Q: What does r²SCAN give for NbSn₃S₅Se₃ in Cm, no. 8 (at p = 2 GPa)?
A: The volume is 23.7 Å³/atom.

Task: estimate the MACE-MPA-0 (machine-learned potential) result for Ta₂Nb₃Pt in Cmmm, no. 65.
Answer: volume 17.8 Å³/atom

Q: What does HSE give for Rh₂RuAl₄ in R3m, no. 160 (-1% isotropic strain within the (0001) plane)?
A: The volume is 14.1 Å³/atom.

Task: estimate the r²SCAN+rVV10 result for NiTe₂ in R-3m, no. 166.
Answer: volume 25.2 Å³/atom
When NiTe2 (P-3m1) is measured, the volume is 22.94 Å³/atom (diffraction).